With optPBE-vdW, we obtain for Sr2Mg2SiGe in P4mm a computed band-gap energy of 0.00 eV. With r²SCAN+D3(BJ), we obtain for MgSnO3 in P21/m (-1.5% biaxial strain in the (001) plane) a computed band-gap energy of 2.13 eV. As measured, MgSnO3 (phase not stated) has an optical gap of 3.38 eV (film, direct allowed, spray-deposited from 1:1 Mg:Sn solution, annealed at 500 C, Tauc plot). Calculations on Ni8Sn in I4/mmm (-1.5% biaxial strain in the (001) plane) with HSE06 hybrid DFT (remark: doubtful: it relaxed to a cell whose proportions differ from the given one's by over 8%) yield a computed band-gap energy of 0.00 eV. With DFT (PBEsol), we obtain for AcSCl in F-43m a computed band-gap energy of 3.59 eV. With HSE06 hybrid DFT, we obtain for Sr2CaAu in Amm2 a computed band-gap energy of 0.00 eV. Calculations on Zn2SO in Pmc21 with M06-2X yield a computed band-gap energy of 5.20 eV. As measured, ZnO0.5S0.5 (alloy) has a band gap of 2.6 eV (films by pulsed laser deposition and ALD). With DFT (PBEsol), we obtain for Zr6C2N in P-31m a computed band-gap energy of 0.00 eV. With r²SCAN+D3(BJ), we obtain for NiO2 in P63mc (+0.75% biaxial strain in the (0001) plane) a computed band-gap energy of 1.28 eV. Calculations on Ge3Si2C in I-4m2 (at 5 GPa) with N12-SX (remark: doubtful) yield a computed band-gap energy of 0.28 eV. With r²SCAN+D3(BJ)-ATM+SOC, we obtain for 3R-NbS2 (+2.25% shear strain between [11-20] and [1-100]) a computed band-gap energy of 0.00 eV. As measured, unstrained NbS2 (P63/mmc) has a band gap of 0 eV (a metal, no gap). Calculations on Ta3HfC4 in Pmmm (on the lattice of Ta3TiC4) with DFT (PBEsol) yield a computed band-gap energy of 0.00 eV. With HSE06 hybrid DFT, we obtain for ScMo2B4 in Immm a computed band-gap energy of 0.00 eV. With ωB97X, we obtain for MgPbSSe in R3m a computed band-gap energy of 5.15 eV. With DSH, we obtain for Na6OSe2 in P-3m1 a computed band-gap energy of 3.54 eV. Calculations on Hf2AlO in P63/mmc with HSE06 hybrid DFT yield a computed band-gap energy of 0.00 eV. Calculations on InSe in C2/m (-3% uniaxial strain along [001]) with HSE06+D3 yield a computed band-gap energy of 1.84 eV. In experiments on unstrained InSe (layered), the band gap is 1.29 eV (indirect). With HSE06 hybrid DFT, we obtain for PdCu2Al in F-43m a computed band-gap energy of 0.00 eV. With rVV10, we obtain for HfRuIBr5 in Cm a computed band-gap energy of 1.20 eV. Calculations on InGa2AlAs4 in Pmm2 with CAM-B3LYP yield a computed band-gap energy of 3.71 eV. Calculations on Na2Li2BaP2 in R-3m with M05-2X yield a computed band-gap energy of 3.51 eV. With TASK, we obtain for NiC2N2SeS in Cm a computed band-gap energy of 1.14 eV. With DFT-LDA, we obtain for Sr2Au3Si in R-3m a computed band-gap energy of 0.00 eV. With DFT-LDA, we obtain for YCoSi in P4/nmm a computed band-gap energy of 0.00 eV. With r2SCAN meta-GGA, we obtain for ordered HgS0.75Te0.25 in Pmn21 a computed band-gap energy of 0.00 eV.